monoclinic Ga2BP3(010) surface (space group No. 8), t_film = 16.3 Å by HISS -> ionization potential (IP) 5.9 eV
Cd4SSeTe2 (space group P-4m2) by DD-r²SCANH -> calculated width of the largest electronic gap close to EF 1.651 eV, calculated highest occupied to lowest unoccupied eigenvalue gap 1.651 eV
δ-Sb2Te, Ag atom occupying a Sb lattice site (Ag_{Sb}) (site 3 of 3), 16.7% Ag substitution by r²SCAN+rVV10 -> a-axis length 4.228 angstrom, c-axis length 16.88 angstrom, average bond length at the dopant site (3 nearest neighbors) 2.784 angstrom, volume change per atom -8.752 %
IrSi (space group P21/c) by DFT (PBEsol) -> ΔEf -0.7 eV per atom; vs experiment: IrSi (Pnma): formation enthalpy = -128.8 kJ/mol (powder, high-temperature direct synthesis calorimetry)